* TaBiYKO<sub>6</sub> in P4mm: PET-OMat-S (machine-learned potential) (remark: doubtful: this method may have relaxed the cell to another structure than the given one) volume 17.9 Å³/atom
* Cu<sub>2</sub>MgO<sub>3</sub> in Pmmn, (001) in-plane biaxial strain of +3%: DFT (PBE) density of electronic states g(E) within roughly 0.4 eV on either side of the Fermi level 0.374 states/eV per atom
* PbSO<sub>3</sub> in P2<sub>1</sub>/m, +1% strain applied along the [001] axis: PET-OMat-S (machine-learned potential) volume 15.5 Å³/atom [expt.: unstrained PbSO3 (P21/m): volume = 14.77 Å³/atom (diffraction)]
* Sr3LaVO6 in C2/c: PBE+U volume 15.4 Å³/atom